Simulation summary

* tetragonal Na₂CdOTe (P4/mmm): r2SCAN computed smallest direct gap 0.13 eV, computed band gap with SOC 0.06 eV
* triclinic LiMnBr₄ (P1̄): r2SCAN+U+rVV10 computed smallest direct gap 0.85 eV
* monoclinic Pm₂MgTiO₆ (P2₁/c): HSE06 (remark: 4f levels left out) computed smallest direct gap 5.12 eV
* cubic SrPd₃O₄ (Pm3̄n): HSE06 computed smallest direct gap 0.31 eV, computed band gap with SOC 0.23 eV, computed direct gap Eg,dir with spin-orbit coupling included 0.23 eV; vs measured: band gap = 0.22 eV (cubic NaPt3O4-type, ceramic, transport measurements)
* Tl2ZrI2Cl4 (C2/m): HSE06 computed smallest direct gap 3.43 eV, computed band gap with SOC 3.05 eV, computed direct gap Eg,dir with spin-orbit coupling included 3.25 eV
* orthorhombic CsAgF₅ (Immm): HSE06 computed smallest direct gap 1.43 eV
* tetragonal Ba₃Ti₂O₇ (I4/mmm): HSE06 computed smallest direct gap 3.42 eV, computed band gap with SOC 3.39 eV
* triclinic C₉H₃F₅O₂ (P1̄): HSE06 computed smallest direct gap 3.64 eV, computed band gap with SOC 3.60 eV
* monoclinic Na₂Li₂PaS₄ (C2/m): r2SCAN computed smallest direct gap 0.81 eV, computed band gap with SOC 0.69 eV
* trigonal BiPtAlO₆ (P3̄1c): HSE06 computed smallest direct gap 1.10 eV, computed band gap with SOC 0.56 eV, computed direct gap Eg,dir with spin-orbit coupling included 0.95 eV
* tetragonal RbKNa₂S₂ (P4mm): HSE06 computed smallest direct gap 3.55 eV, computed band gap with SOC 3.47 eV
* triclinic C₁₁H₁₅N₅O₂ (P1̄): r2SCAN+rVV10 computed smallest direct gap 3.61 eV
* tetragonal Cs₂TcBr₅F (I4mm): HSE06 computed smallest direct gap 2.96 eV
* orthorhombic Cs₂CdI₄: r2SCAN+rVV10 computed smallest direct gap 3.35 eV, computed band gap with SOC 3.15 eV
* tetragonal Tl₂MnCrBr₆ (I4/m): HSE06 computed smallest direct gap 2.78 eV, computed band gap with SOC 2.71 eV
* K2NiTeO6 (R3): r2SCAN+U computed smallest direct gap 1.89 eV, computed band gap with SOC 1.86 eV, computed direct gap Eg,dir with spin-orbit coupling included 1.86 eV
* orthorhombic Rb₂AgBr₃Cl (Amm2): HSE06 computed smallest direct gap 1.38 eV
* tetragonal Fr₄RhO₅ (I4): r2SCAN computed smallest direct gap 1.16 eV, computed band gap with SOC 1.09 eV
* Ag3Mg2P5O16 (P2/c): r2SCAN computed smallest direct gap 3.23 eV
* triclinic RbTeS₃ (P1̄): HSE06 computed smallest direct gap 2.24 eV, computed band gap with SOC 2.18 eV, computed direct gap Eg,dir with spin-orbit coupling included 2.21 eV
* monoclinic SrCu₂GeS₄ (C2): HSE06 computed smallest direct gap 2.07 eV, computed band gap with SOC 2.07 eV; vs measured: SrCu2GeS4 (trigonal): band gap = 2.8 eV
* cubic RhSbSe (P2₁3): HSE06 computed smallest direct gap 1.53 eV, computed band gap with SOC 1.14 eV, computed direct gap Eg,dir with spin-orbit coupling included 1.50 eV
* cubic Rb₆VCl₈ (Fm3̄m): r2SCAN+U+rVV10 computed smallest direct gap 2.80 eV
* Ra2CdO2Cl2 (C2/m): HSE06 computed smallest direct gap 4.82 eV, computed band gap with SOC 4.38 eV, computed direct gap Eg,dir with spin-orbit coupling included 4.67 eV
* orthorhombic Na₃GaH₆ (Cmc2₁): r2SCAN computed smallest direct gap 2.95 eV
* trigonal KSrVF₆ (P3̄1c): HSE06 computed smallest direct gap 3.76 eV
* BaZn2V2O8 (P-3): HSE06 computed smallest direct gap 5.42 eV, computed band gap with SOC 5.32 eV
* monoclinic CsNaIn₂I₄ (P2/m): HSE06 computed smallest direct gap 2.57 eV, computed band gap with SOC 2.45 eV, computed direct gap Eg,dir with spin-orbit coupling included 2.49 eV
* LaYTi2O6 (Pmc21): r2SCAN+U computed smallest direct gap 1.27 eV
* orthorhombic Tb₃InS₆ (Pnnm): HSE06 (remark: 4f levels left out) computed smallest direct gap 1.78 eV
* monoclinic Y₂SnSe₄ (C2/m): HSE06 computed smallest direct gap 1.83 eV, computed band gap with SOC 1.20 eV, computed direct gap Eg,dir with spin-orbit coupling included 1.79 eV
* orthorhombic CeU₃O₈ (Cmmm): HSE06 computed smallest direct gap 1.13 eV